Calculated properties

HSE06 run on Zn₂AuMg (#139), (100) surface plane, 8.1 Å thick layer finished: work function Φ = 4.0 eV
HSE12s run on ScRuNiSi2 (I-4m2), (100) surface, 9.6 Å film finished: work function Φ = 4.6 eV
r²SCAN+rVV10 run on Ag₅Ti₂ (#139), (110) surface plane, 4.1 Å thick layer finished: work function Φ = 4.2 eV
HISS+SOC run on AgMgBaGe₂ (#119), (100) surface plane, 4.5 Å thick layer finished: work function Φ = 2.8 eV
r2SCAN run on NiIr (#141), (001) surface plane, 5.6 Å thick layer finished: work function Φ = 5.4 eV
PBEsol run on PtCo₂Si₂, thin (100)-oriented layer, about 13 Å thick, orientation given in the ordered crystal's axes, with nickel in place of the outermost cobalt finished: work function Φ = 5.1 eV
HSE06 run on AlCo₂Si (#123), (110) surface plane, 15.2 Å thick layer finished: work function Φ = 5.0 eV
LDA run on FeSi2 (Fm-3m), (110) surface, 7.6 Å film finished: work function Φ = 4.9 eV; vs observed: FeSi2 (Cmce): work function = 4.7 eV (film, ultraviolet photoelectron spectroscopy)
LDA run on TaCr₂MnO₈ (#65), (100) surface plane, 9.5 Å thick layer (remark: not the ground state) finished: work function Φ = 5.6 eV
r2SCAN run on Ni2CuAl4 (Amm2), (010) surface, 6.9 Å film finished: work function Φ = 4.2 eV
r2SCAN run on CoPS (#31), (100) surface plane, 13.4 Å thick layer finished: work function Φ = 5.1 eV
r²SCAN+rVV10 run on Cu₃Ni₂Y₂ (#12), (100) surface plane, 13.2 Å thick layer finished: work function Φ = 3.2 eV
rev-vdW-DF2 run on Sn₂GaNb₅ (#15), (100) surface plane, 10.6 Å thick layer finished: work function Φ = 4.5 eV
r²SCAN+rVV10 run on hexagonal Ni₃N, (112̄0) surface plane, 4.5 Å thick layer finished: work function Φ = 4.7 eV
LDA run on AlInMg (#129), (100) surface plane, 6.2 Å thick layer finished: work function Φ = 4.1 eV
v2-sregTM run on WNbTa₂C₄ (#99), (110) surface plane, 11.1 Å thick layer finished: work function Φ = 3.8 eV